YMnGa3 (P4/mmm) was studied in GGA-PBE, where its atomic volume equals 18.0 Å³ per atom. SbAs (R3m, no. 160) was studied in MACE-MPA-0 (machine-learned potential) (remark: doubtful: it relaxed to a cell whose proportions differ from the given one's by over 8%), where its atomic volume equals 27.3 Å³ per atom. In experiments on SbAs (R-3m), the volume is 25.35 Å³/atom (diffraction). VAlGeN (P6̄m2, no. 187) (at 1.5 GPa) was studied in rev-vdW-DF2, where its atomic volume equals 14.5 Å³ per atom. Within r2SCAN+D4, In2O3 (P-4m2) is found to have an atomic volume of 14.0 Å³ per atom. In the lab, In2O3 (R-3c) shows a volume of 12.61 Å³/atom (diffraction). Y₃Si₆N₁₁ (P4bm, no. 100) was studied in PET-OMAD-S (machine-learned potential), where its atomic volume equals 11.8 Å³ per atom. Within AM05, SbBP₂ (R3m, no. 160) (at 4.5 GPa) is found to have an atomic volume of 16.7 Å³ per atom. Cu₂MgSe₂ (P4̄m2, no. 115) (-0.5% uniaxial strain along [100]) was studied in GGA-PBE, where its atomic volume equals 20.2 Å³ per atom. Within PET-OMAD-S (machine-learned potential), Ag₂Se (Fm3̄m, no. 225) is found to have an atomic volume of 20.7 Å³ per atom. Experiment gives Ag2Se (P212121) a volume of 19.80 Å³/atom (diffraction). Within r2SCAN+D3(BJ), AsSI (Pnma) (-2% biaxial strain in the (001) plane) is found to have an atomic volume of 26.7 Å³ per atom. Within MACE-MPA-0+D3(BJ) (machine-learned potential), AlGaB₂N₄ (P6̄m2, no. 187) is found to have an atomic volume of 10.9 Å³ per atom. AlGa₅N₆ (R3, no. 146) was studied in GGA-PBEsol, where its atomic volume equals 11.2 Å³ per atom. Heusler LiAg2In (Fm-3m) was studied in WC, where its atomic volume equals 17.3 Å³ per atom. In experiments on it, the volume is 17.72 Å³/atom (diffraction). Within r²SCAN, ScSbSe₃ (R3m, no. 160) (at 8 GPa) is found to have an atomic volume of 22.2 Å³ per atom. Within GGA-PBEsol, GaScN₂ (R3̄m, no. 166) is found to have an atomic volume of 10.4 Å³ per atom. Within r²SCAN, VMoC (P3m1) is found to have an atomic volume of 11.6 Å³ per atom. SnGeSi₁₄ (P4̄2m, no. 111) was studied in AM05, where its atomic volume equals 21.2 Å³ per atom. Within SevenNet-0 (machine-learned potential), ThCr2Si2-type Ir₂YSi₂ (at 9 GPa) is found to have an atomic volume of 15.9 Å³ per atom. Measurements on Ir2YSi2 (P4/nmm) at ambient pressure find a volume of 16.12 Å³/atom (293 K, diffraction). Within GGA-PBE, TiZrN₂ (P4/mmm, no. 123) (+2.4% biaxial strain in the (001) plane) is found to have an atomic volume of 11.4 Å³ per atom. Within PBE+U, CsCdMnF6 (Imma) is found to have an atomic volume of 18.3 Å³ per atom. Nb₄Hf₃C₃N₄ (Cm, no. 8) (+1% uniaxial strain along [010]) was studied in r²SCAN, where its atomic volume equals 11.4 Å³ per atom. TaTiWMo (Pmmn) was studied in GGA-PBEsol, where its atomic volume equals 16.0 Å³ per atom. Within rev-vdW-DF2, ZnNiN₂Cl₂ (Amm2, no. 38) (at 4 GPa) is found to have an atomic volume of 14.1 Å³ per atom. Within EAM (force field), Ta₂W₂Ti (Cm, no. 8) is found to have an atomic volume of 17.0 Å³ per atom. Within LDA, Cd₂Cs₅As₃ (I4/mmm, no. 139) is found to have an atomic volume of 32.9 Å³ per atom. Within LDA, AlBN₂ (Amm2, no. 38) (at 4 GPa) is found to have an atomic volume of 9.3 Å³ per atom. Within rev-vdW-DF2, GaB5N5As (P3m1) is found to have an atomic volume of 9.5 Å³ per atom. InScN₂ (R3̄m, no. 166) (+2% biaxial strain in the (10-10) plane) was studied in GGA-PBE, where its atomic volume equals 12.6 Å³ per atom. Within PET-OMat-S (machine-learned potential), C54 TiSi₂ (at 2.5 GPa) is found to have an atomic volume of 13.9 Å³ per atom. In the lab, TiSi2 (Fddd) at ambient pressure shows a volume of 14.14 Å³/atom (diffraction). Within LDA, AlFe₆Zr₄Sb (P3̄m1, no. 164) (no spin) is found to have an atomic volume of 14.3 Å³ per atom. tetragonal HfO₂ (+0.75% biaxial strain in the (001) plane) was studied in GGA-PBE, where its atomic volume equals 11.5 Å³ per atom. When unstrained HfO2 (P21/c) is measured, the volume is 11.53 Å³/atom (diffraction). Within PBE+D3(BJ), CaFCl (P6₃/mmc, no. 194) (+2% biaxial strain in the (11-20) plane) is found to have an atomic volume of 18.6 Å³ per atom. When unstrained CaFCl (P4/nmm) is measured, the volume is 17.23 Å³/atom (diffraction). Within PET-OMat-S (machine-learned potential), SnNb₃Ti₃Sb (R3, no. 146) is found to have an atomic volume of 18.4 Å³ per atom.